DFT results

crystal	symmetry	system	method	cell volume per atom [Å^3/atom]	experiment
cubic Nb<sub>3</sub>Sn	-	-	DFT (r2SCAN)	18.7	volume = 18.49 Å³/atom (diffraction)
AlNbC<sub>2</sub>	P-6m2	-	PET-OMAD-S (machine-learned potential)	10.7	-
TiNb<sub>3</sub>	P4/mmm	-	DFT (PBEsol)	17.2	-
MgAl<sub>2</sub>O<sub>4</sub> spinel	Fd-3m	under biaxial strain of -3% in the (001) plane	rigid-ion Morse (force field)	9.2	unstrained MgAl2O4 (Fd-3m): volume = 9.42 Å³/atom (diffraction)
AlH3	R-3c	at 1.5 GPa	DFT (LDA)	7.5	AlH3 (Pnnm) at ambient pressure: volume = 9.52 Å³/atom (293 K, diffraction)
Hf<sub>2</sub>TiN<sub>3</sub>	P-3m1	-	DFT (r2SCAN)	10.9	-
Ti2Cd	I4/mmm	+1.6% biaxial strain in the (001) plane	DFT (r2SCAN)	18.5	unstrained Ti2Cd (I4/mmm): volume = 18.36 Å³/atom (diffraction)
B3P2N	Imm2	-	GFN1-xTB (tight binding)	9.7	-
BaSn	Cmcm	-	PET-OMat-S (machine-learned potential)	40.8	volume = 38.53 Å³/atom (diffraction)
InGaP<sub>2</sub>	P3m1	-	DFT (PBEsol)	22.7	-
β-Mg<sub>2</sub>Si	-	under biaxial strain of -2.25% in the (001) plane	SevenNet-l3i5 (machine-learned potential)	20.9	unstrained Mg2Si (Fm-3m): volume = 21.22 Å³/atom (diffraction)
HfTiC	Cmmm	-	PET-MAD-S 1.6 (machine-learned potential)	14.6	-
AgCuAl	P3m1	-	DFT (PBEsol)	14.5	-
Cs<sub>4</sub>I<sub>3</sub>Br	Im-3m	-	DFT (PBE)	45.9	-
NaI	Fm-3m	-	DFT (PBE)	34.6	volume = 33.90 Å³/atom (diffraction)
CsCl-type CsI	-	-	PET-OMAD-S (machine-learned potential)	45.6	volume = 47.62 Å³/atom (diffraction)
cuprite (Cu<sub>2</sub>O)	-	under biaxial strain of -1% in the (001) plane	SCAN	12.7	unstrained Cu2O (Pn-3m): volume = 12.97 Å³/atom (diffraction)
B3 ZnO	-	-	PET-MAD-S 1.6+D3(BJ) (machine-learned potential)	11.7	ZnO (P63mc): volume = 11.90 Å³/atom (293 K, diffraction)
CdCl2-type CdBr<sub>2</sub>	-	+4.5% [11-20] uniaxial strain	r2SCAN+D3(BJ)	29.4	-
Ge<sub>2</sub>Si	I4<sub>1</sub>/amd	under biaxial strain of +2% in the (001) plane	DFT (PBE)	23.3	-
Li<sub>3</sub>AgCl<sub>4</sub>	Pm-3m	-	optB88-vdW	19.1	-
delta-TiH<sub>2</sub>	Fm-3m	-	DFT (PBE)	7.2	volume = 7.25 Å³/atom (diffraction)
C15 LaIr<sub>2</sub>	-	-	DFT (PBEsol)	18.6	volume = 18.92 Å³/atom (diffraction)
B2 CoAl	Pm-3m	at 6 GPa	DFT (LDA)	10.5	-